Simulation summary

compound, symmetry, system, theory, cell volume per atom [Å3/atom], experimental value
Ag₂ZrHf, P4mm, -, r2SCAN+SOC, 19.6, -
chalcopyrite silver indium ditelluride, -, under biaxial strain of -2.4% in the (100) plane, MACE-MPA-0 (machine-learned potential), 34.6, unstrained AgInTe2 (I-42d): volume 33.02 Å³/atom (diffraction)
In₄NSb₃, R3m, -, PBEsol, 29.5, -
Cu₂AgRu₃, P4/mmm, -, SG4, 13.4, -
InAg₅, P6̄2m, -, PBEsol, 17.3, -
AlZnCuBa, R3m, -, HSE06, 24.7, -
Si₃GeSn₂, I4̄m2, under biaxial strain of +3% in the (001) plane, PBEsol+SOC, 26.0, -
BaGe₂Te₃, P3̄m1, -, r2SCAN, 32.1, -
GaLa, P2₁/m, -, HSE03, 28.4, -
SnSr₂O₃Se, Ama2, -, PBEsol0+SOC, 19.9, -
YNbN2, P63/mmc, +4.5% biaxial strain in the (0001) plane, HISS, 12.8, -
PtNi₂Se₆, R3̄, -, r2SCAN+D3(BJ), 18.8, -
In2Al3GaAs4P2, Cm, at 3 GPa, PBEsol, 22.7, -
Ru₂TaMg, Fm3̄m, -, rev-vdW-DF2, 15.2, -
Zn2Ge2P3Bi, C2, -, r2SCAN, 22.3, -
SnGa₄Sb₂Se, I4̄2m, -, SevenNet-l3i5+D3(BJ) (machine-learned potential), 27.5, -